r2SCAN gives diphosphorus trisulfide (P2S3) (I213) (no spin) a volume of 38 Å³ per atom.
r2SCAN+rVV10 predicts that RuV2Cl6 (R-3) has an energy of formation of -1.4 eV per atom.
HSE06 predicts that ThS2I2 (C2/m) has a calculated least direct gap of 3.08 eV.
HSE06 gives barium zirconium selenide (BaZrSe3) (Pnma) a calculated band gap of 1.4 eV.
r2SCAN+D4 gives La4O4Se3 (C2/m) a calculated least direct gap of 1.61 eV. When La4O4Se3 (Amm2) is measured, the band gap is 1.89 eV (diffuse reflectance).
r2SCAN gives Ca6Cu2Sn2Se9 (R-3m) a density of 4.64 g/cm³, an energy above competing phases of 54 meV/atom and a cohesive energy of 4.15 eV/atom.
HSE06 gives magnesium nitride (Mg3N2) (P42/nmc) an energy of formation of -0.6 eV per atom. In experiments on Mg3N2 (Ia-3), the formation enthalpy is -461.1 kJ/mol, or -0.9558 eV/atom (298 K).
r2SCAN predicts that Ag7ZrF15 (R3m) (remark: the magnetic order is undecided) has a net moment of 0.2 μB per atom.
r2SCAN predicts that ScMgGa (F-43m) has a net moment of 0.0 μB per atom.
r2SCAN+rVV10 gives MgSO3·5H2O (Cm) a density of 1.62 g/cm³, an energy above competing phases of 48 meV/atom and a cohesive energy of 3.86 eV/atom.
PBE gives NiRe (Pmma) a density of 15.86 g/cm³, an energy above competing phases of 47 meV/atom, a cohesive energy of 6.33 eV/atom and a states at Fermi level of 0.83 per eV per atom.
a learned potential, on a structure that the potential relaxed and DFT didn't predicts that Al2ZnNa2O5 (C2/m) has a volume by a learned potential, on a structure that it relaxed and DFT didn't of 9.37 Å³ per atom, a formation energy by a learned potential, on a structure that it relaxed and DFT didn't of -2.664 eV per atom and an energy above rivals by a learned potential, on a structure that it relaxed and DFT didn't of 55 meV per atom.